formula, symmetry, measured, method, volume [Å³ per atom]
Te3SeO8, C2, Te3SeO8 (P-1): volume 14.64 Å³/atom (diffraction), PBEsol, 14.2
CsK2Cr3Te6, C2/m, -, r2SCAN, 31.0
Ni4Pd2Pt, R3m, -, MACE-MPA-0 (machine-learned potential), 13.2
trizinc divanadate (Zn3V2O8), R-3m, -, PBEsol, 11.0
MgLiH3, R-3, -, r2SCAN, 9.5
ZnMg3Si4N8, C2, -, PET-OMat-S+D3(BJ) (machine-learned potential), 10.5
Nb2Pt2Ag5Pd3, Cm, -, HSEsol, 15.7
Sn2SiGeTe6, P31m, -, r2SCAN+rVV10, 31.7